DFT results

Compound  Symmetry  Case  Method  Remark  Result  observed
Pb3STe2(10-10) slab  P-3m1  t_film = 7.8 Å  HSE03  -  calculated band gap E_g 0.89 eV  -
Rh3Si2(0001) slab  P-3m1  t_film = 20.2 Å  optB88-vdW  -  DOS near E_F (about ±0.2 eV) 0.404 states/eV per atom  -
SnMg2SiN4(100) slab  I-4  t_film = 4.7 Å  r²SCAN+D3(BJ)  -  IP 4.49 eV  -
PtMnCu2S4  Fmm2  -  GGA-PBE  -  magnetic moment per atom 0.22 μ_B/atom  -
HfSiC2  R3m  neutral Hf vacancy, 28-atom cell  GGA-PBE  -  total spin moment per cell 2 Bohr magnetons; largest atomic spin magnetic moment 0.235 Bohr magnetons  -
TlCsClI(110) slab  P4mm  t_film = 13.7 Å  r²SCAN+D3(BJ)  doubtful: it includes the strain energy of another functional's geometry  specific surface energy 0.13 J m-2  -
BiSbSeTe2  R3m  two-dimensional crystal, 1-layer slab  LDA  doubtful: it includes the strain energy of another functional's geometry  enthalpy of formation -0.13 eV atom⁻¹  -
Ga2Al2P3As  Cm  (010) surface, 7.9 Å film  r²SCAN  -  CBM depth below vacuum 4.14 eV  -
alpha-cristobalite SiO2  P41212  -  GGA-PBEsol  -  cell volume per atom 14.9 Å³ per atom  volume 14.11 Å³/atom (10 K, diffraction)
Ba2InBi  Amm2  (110) surface, 7.2 Å film  revPBE  -  calculated minimum direct band gap 0.345 eV  -
Ge2BiSbTeSe4  Cm  -  SevenNet-0 (machine-learned potential)  -  enthalpy of formation -0.25 eV atom⁻¹  -
GaYO3  R32  V(Ga)^{0}, 40-site supercell, all Δμ = 0 relative to the elemental phases  GGA-PBEsol  -  ΔE_f 7.97 eV  -
SnIn2Bi2CuAu3  P3m1  -  LDA  -  DOS near E_F (about ±0.4 eV) 0.369 states/eV per atom  -
In4Se3S  Cm  sheet, 2 layers  r²SCAN+D4  doubtful  CBM depth below vacuum 4.45 eV  -
Pb2BiLiO6  R3  Zr(Pb) (site 2 of 2), 1 of 6 replaced  HSE06@PBE  -  calculated largest eigenvalue gap in the neighborhood of the Fermi level 1.702 eV; calculated E_LUMO − E_HOMO 1.702 eV  -
WSeTe  P63mc  -  HSE06@PBE  -  calculated band gap E_g 1.18 eV  -
Si3CGe2  P3m1  C(i)^{0}, 24-atom supercell  GGA-PBE  -  DOS near E_F (about ±0.4 eV) 0.248 states/eV per atom  -
PtSc2(001) slab  Pnma  t_film = 4.1 Å  GGA-PBE  -  nearest-neighbor distance averaged over all atoms 2.550 angstrom; film thickness measured between the outermost atomic centers 2.292 angstrom; closest atom–atom distance 2.550 angstrom  -
BiLiCl2Br2  Cmmm  two-dimensional crystal, 1-layer slab  PBE0@PBE  -  calculated minimum direct band gap 4.821 eV  -
AlGaPSb(11-20) slab  R3m  t_film = 6.2 Å  GGA-PBEsol  -  CBM depth below vacuum 4.95 eV  -
Mg2SSe  R-3m  (11-20) surface, 7.5 Å film  GGA-PBE  doubtful: it includes the strain energy of another functional's geometry  specific surface energy 0.70 J m-2  -
ReFe3  P63/mmc  (10-11) surface, 8.8 Å film  r²SCAN  doubtful  specific surface energy 3.76 J m-2  -
GaTe (gallium telluride)  R3m  two-dimensional crystal, 1-layer slab  r²SCAN+D3(BJ)  -  electron band mass 0.27 mₑ  -
Al3GaZn2O8  R-3m  Li(Zn), 1 of 4 replaced  PBE+D3(BJ)  doubtful: it includes the strain energy of another functional's geometry  substitutional energy 0.94 eV  -
Si5C  P3m1  -  GGA-PBE  -  cell volume per atom 17.0 Å³ per atom  -
RuCo2  P-3m1  (0001) surface, 6.1 Å film  GGA-PBEsol  not the ground state  spin polarization near the Fermi level -24.61 %; largest atomic spin magnetic moment 1.226 Bohr magnetons  -
MgCd2Zn2Te5  R3m  (11-20) surface, 4.5 Å film  HSE  -  IP 6.01 eV  -
B2 CoAl  Pm-3m  (110) surface, 11.9 Å film  r²SCAN  -  work function Φ 4.94 eV  -
Mg2Cl3Br  P-6m2  (11-20) surface, 6.5 Å film  HSE03  -  calculated band gap E_g 4.08 eV  -
Al2CS  R3m  V(Al)^{0} (3-fold site), 28-atom supercell  LDA  -  calculated E_LUMO − E_HOMO 0.053 eV  -
B2PSb  P3m1  P(Sb)^{0}, 36-site supercell, all Δμ = 0 relative to the elemental phases  GGA-PBE  -  ΔE_f -1.88 eV  -
Ag2SrSi2  I4/mmm  -  LDA  -  a-axis lattice constant 4.302 angstrom; unit-cell parameter c 10.28 angstrom; ρ_calc 6.275 g/cm^3; nearest-neighbor distance averaged over all atoms 2.610 angstrom; closest atom–atom distance 2.327 angstrom  a = 4.38, c = 10.48 Å (ThCr2Si2 type, X-ray diffraction), density 5.94 g/cm³ (ThCr2Si2 type, X-ray density, X-ray diffraction)